- AlGaN2 (#156), P3m1-ordered, unlike-pair fraction 12%: r2SCAN D_calc 4.745 g/cc, average distance from each atom to its closest neighbor 1.910 Å, unit cell dimension a 3.147 Å, c lattice constant 20.36 Å
- FeCo2Ga (#123): MS-PBEl (remark: doubtful: it includes the strain energy of another functional's geometry) enthalpy of formation -0.30 eV atom⁻¹; vs measured: FeCo2Ga (Fm-3m): formation enthalpy -103 kJ/mol (give or take 0.027, at 298 K, by direct synthesis calorimetry)
- Fe2Pd5 (#15), -2.4% uniaxial strain parallel to [010]: PBEsol+DMFT largest local d moment surviving at long times in the paramagnet 2.934 μ_B, max. d-shell μ_inst 3.050 μ_B
- Ti6GaSi (#187): r2SCAN reflectance at 589 nm 56.90 %, refractive index n (λ = 589 nm) 3.578, imaginary part of the refractive index at 589 nm 3.500, refractive index n (λ = 193 nm) 1.996, imaginary part of the refractive index at 193 nm 2.311
- HfNb2P (#63), under biaxial strain of +3% in the (001) plane: r2SCAN unit cell dimension a 3.610 Å, b-axis lattice constant 10.19 Å, c lattice constant 7.838 Å, D_calc 9.108 g/cc, average distance from each atom to its closest neighbor 2.624 Å, minimum first-shell coordination distance d_min of Nb 2.561 Å
- SrCdCu2As2 (#164): WC (remark: doubtful: it includes the strain energy of another functional's geometry) enthalpy of formation -0.41 eV atom⁻¹
- Zr5CdPb3 (P63/mcm), +0.5% biaxial strain in the (0001) plane: PBEsol near-Fermi-level density of states (DOS, window half-width ≈ 0.4 eV) 0.758 states/eV per atom, strain energy E_s 0.637 meV per atom, ⟨σ_∥⟩ (tension positive) 1.261 GPa
- Ti2CoZn (#123): HSE06 softest optical mode frequency at q = 0 (negative if unstable) 85.71 1/cm
- ScHf3C2Te2 (#164), P-3m1-ordered, unlike-pair fraction 0%: PET-MAD-S 1.6 (machine-learned potential) volume 17.6 Å³/atom
- Mn2RuZnC (#123): PET-OMat-S (machine-learned potential) (remark: not the ground state) modulus of rigidity (Hill average) 71.35 GPa, Hill Young's modulus E_H 179.2 GPa, elastic stiffness c11 220.9 GPa, elastic stiffness c12 8.65 GPa, elastic stiffness c13 81.63 GPa, elastic stiffness c33 407.7 GPa
- Hf2Ti2Al3 (#191), +1.5% uniaxial strain parallel to [1-100]: PBEsol volume 17.4 Å³/atom
- GaAlAsSb (Pmc21): SCAN harmonic mean of the directional hole effective masses 0.125 m_e
- Mo2TiPtSe8 (P2/m), at 2 GPa: N12 near-Fermi-level density of states (DOS, window half-width ≈ 0.4 eV) 0.657 states/eV per atom
- NiCu4 (#84), at a pressure of 12 GPa: r2SCAN dilatation ΔV/V -5.737 %
- zinc cyanamide (#166), +1% uniaxial strain parallel to [1-100]: HSE06 theoretical electronic band gap 3.35 eV; vs measured: unstrained ZnCN2 (I-42d): band gap 4.32 eV (indirect gap)
- rock-salt InAs (Fm-3m): PBEsol compression modulus 73 GPa; vs measured: bulk modulus 40.6 GPa (rock-salt, high-pressure phase, extrapolated to zero pressure, EDXD)
- Mg2Pd5Ag3Au2 (#8), at a pressure of 5 GPa: WC volume 15.4 Å³/atom
- MgY2Ag (#38): HSE06 (remark: doubtful: it includes the strain energy of another functional's geometry) enthalpy of formation -0.13 eV atom⁻¹
- YGeTaO6 (#149): SevenNet-l3i5 (machine-learned potential) (remark: without LO-TO splitting) highest Γ-point phonon frequency 727 1/cm
- Hf5CrN6 (C2/m): SevenNet-0 (machine-learned potential) (remark: not the ground state; without LO-TO splitting) highest Γ-point phonon frequency 492 1/cm
- MgCoCu2B (#123): PBEsol near-Fermi-level density of states (DOS, window half-width ≈ 0.2 eV) 0.622 states/eV per atom
- CrIr2Ni (#119): TASK near-Fermi-level density of states (DOS, window half-width ≈ 0.4 eV) 1.062 states/eV per atom, maximum spin magnetic moment on a single atom 3.108 μ_B
- MnAl6Si2 (#189): OFR2 volume 15.1 Å³/atom
- SnSi7 (P-4m2): r2SCAN softest optical mode frequency at q = 0 (negative if unstable) 83.64 1/cm